Compound, Space group, Method, Cell volume per atom [Å3/atom], experiment
BaPt3P, I4mm, PBEsol, 18.8, -
NaZn₄N₃, "R-3m, No. 166", r²SCANh, 12.0, -
NdBiO₄, "C2/c, No. 15", r2SCAN, 14.2, -
LiNb₃In₂, "P4/mmm, No. 123", r2SCAN, 18.9, -
Ca₂PbMoO₆, "Pc, No. 7", r2SCAN, 13.7, -
MnGeP2, I-42d, r²SCAN+rVV10, 20.4, -
LiCu2TaO4, C2/c, r2SCAN, 11.7, -
LaCd₂Si₂, "I4/mmm, No. 139", r2SCAN, 22.8, -
Li₃Ca₂SbO₆, "C2/m, No. 12", r²SCAN+rVV10, 11.4, -
YbCoSi3, I4mm, r2SCAN, 15.2, -
Au₃Cd, "P6₃/mmc, No. 194", r2SCAN, 18.0, Au3Cd (P4/mmm): volume = 17.46 Å³/atom (diffraction)
alpha-YSF, -, r2SCAN, 16.2, YSF (P63/mmc): volume = 19.88 Å³/atom (diffraction)
NiSeO4, Cmcm, r²SCAN+rVV10, 11.4, volume = 11.58 Å³/atom (diffraction)
Ag₂Se, "Pbcm, No. 57", r2SCAN, 22.7, Ag2Se (P212121): volume = 19.80 Å³/atom (diffraction)
NaLi₂LaAs₂, "P-3m1, No. 164", r2SCAN, 20.6, -
LaPdSn3, I4mm, r²SCAN+rVV10, 25.4, -
Y₃Sc₂Si₃, "P6₃/mcm, No. 193", r2SCAN, 22.5, -
NbOI₂, "C2, No. 5", optB86b-vdW, 27.0, -
Cu4SeS3, R-3m, r²SCAN+rVV10, 17.8, -
PbHgMo₂S₄, "P3m1, No. 156", r2SCAN, 21.9, -
Rb₂HfSe₃, "C2/c, No. 15", r²SCAN+rVV10, 33.5, -
cerussite (PbCO₃), -, r2SCAN, 13.5, volume = 13.54 Å³/atom (diffraction)
Pb, Fm-3m, r²SCAN+rVV10, 30.5, volume = 30.32 Å³/atom (diffraction)
NaYBr₄, "P2/c, No. 13", r2SCAN, 32.5, -